compound, space group, measured, theory, result
Mn7SiO12, "I41/acd, no. 142", "a = 9.427, c = 18.695 Å (diffraction)", vdW-DF-cx, unit-cell parameter a 9.428 Å; cell parameter along the c axis 18.575 Å
W2Na2O7, "Cmce, no. 64", volume = 14.36 Å³/atom (diffraction), B3LYP, V/N 15.0 Å^3/atom
LaFe4Sb12, Im-3, -, rVV10, net magnetization 0.06 μB per atom
WB4, "P63/mmc, no. 194", -, rVV10, orientation-averaged shear modulus G 205 GPa; polycrystalline Young's modulus E 497 GPa; isotropic transverse contraction ratio 0.214; stiffness matrix element C11 553 GPa; stiffness matrix element C12 112 GPa; stiffness matrix element C13 97.5 GPa